r2SCAN meta-GGA gives the (100) face of CoSn2 (space group I4/mcm, No. 140) a surface energy σ of 0.83 J/m2.
r2SCAN meta-GGA predicts that YbOs2P2 (space group P21/m, No. 11) (remark: the magnetic order is undecided) has a magnetization M of 0.03 μB/atom.
r²SCAN+rVV10 gives Na3Cu26 (space group Cmcm, No. 63) a ρ_calc of 7.10 g/cm3, a decomposition energy ΔEd (compound minus competing phases) of 27 meV atom⁻¹, an E_coh of 3.79 eV per atom and a DOS at the Fermi level of 0.31 per eV per atom.
r2SCAN meta-GGA gives BaPd2Pt6HgSi8 (space group P1) a K0 of 132 GPa.
r²SCAN+U gives WO2 (space group Pna21, No. 33) a G of 138 GPa and an elastic modulus of 350 GPa.
r²SCAN+D4 gives BiTeI (space group P3m1, No. 156) a K0 of 18 GPa. Experimentally, BiTeI (P3m1) has a bulk modulus of 20.5 GPa (third-order Birch-Murnaghan fit).
r2SCAN meta-GGA gives Nb4Rh17Te4 (space group Cm, No. 8) a magnetization M of 0.00 μB/atom.
r2SCAN meta-GGA predicts that Y4GeS4 (space group C2/m, No. 12) has a ρ_calc of 4.06 g/cm3, a decomposition energy ΔEd (compound minus competing phases) of 13 meV atom⁻¹, an E_coh of 5.68 eV per atom and a DOS at the Fermi level of 0.05 per eV per atom.
HSE06, as a correction to r²SCAN+rVV10 predicts that the (001) face of K3Mn2H2F5 (space group Immm, No. 71) (against: CdTe) has an IP (HSE06) of 3.73 eV and an electron affinity (EA) from the HSE06 hybrid functional of -0.93 eV.
r2SCAN meta-GGA gives TiNi2Hg (space group Pmma, No. 51) a magnetization M of 0.00 μB/atom.
r2SCAN meta-GGA predicts that V2Ga (space group P4/nmm, No. 129) has an enthalpy of formation of -0.10 eV per atom.
rev-vdW-DF2 gives Bi4GeTe4 (space group P-3m1) a ρ_calc of 7.90 g/cm3, a decomposition energy ΔEd (compound minus competing phases) of 30 meV atom⁻¹ and a DOS at the Fermi level of 0.02 per eV per atom.